With PET-OMat-S (machine-learned potential), we obtain for In3Al4As4Bi3 in R3m (under 4 GPa) a V/N of 28 Å^3/atom.

With r2SCAN+D3(BJ), we obtain for LaF2I in R-3m ((0001) biaxial strain, ε = -1.5%) an energy difference ΔE with respect to the unstrained lattice of 6.061 meV per atom and a direction-averaged in-plane stress σ_ip (positive for tension) of -2.760 GPa.

With PBEsol, we obtain for tetragonal scheelite BiVO4 in I4_1/a ((001) biaxial strain, ε = +0.8%) a hole conductivity effective mass (directional harmonic mean) of 1.134 m_e, an energy difference ΔE with respect to the unstrained lattice of 1.091 meV per atom and a direction-averaged in-plane stress σ_ip (positive for tension) of 1.718 GPa.

With r2SCAN+rVV10, we obtain for C14H12CoN2O10 in P-1 a V/N of 9 Å^3/atom. In experiments on it, the volume is 9.77 Å³/atom (293 K, diffraction).

Calculations on Y5As in R-3m with r²SCAN yield a bulk modulus B of 42 GPa.

With MACE-MPA-0 (machine-learned potential), we obtain for Ni5Si in P-62m a shear modulus (VRH average) of 60.81 GPa, an isotropic Young's modulus in the Voigt–Reuss–Hill (VRH) scheme of 165.3 GPa, a stiffness matrix element C11 of 279.3 GPa, a stiffness matrix element C12 of 169.4 GPa, a stiffness matrix element C13 of 128.8 GPa and a stiffness matrix element C33 of 352.1 GPa.

Calculations on FeMn in Pmma with PBEsol yield a V/N of 10 Å^3/atom.

Calculations on Fr3YLu2S6 in C2/m with PBEsol (remark: doubtful) yield an average electron effective mass of 0.42 m_e.

Calculations on Pt2ZnGe2 in P-3m1 (under 8 GPa) with r²SCAN yield a volumetric change of -4.949 %.

Calculations on Hf2Mn3Ga in R-3m (at 5 GPa) with r²SCAN yield a density of states within about 0.2 eV of the Fermi energy of 0.762 states/eV per atom.

With PBEsol, we obtain for Sc2S3 in Fddd (under 0.5 GPa) a V/N of 20 Å^3/atom.

Calculations on SiS2-type BeI2 with LDA+SOC yield a calculated band gap of 3.4 eV.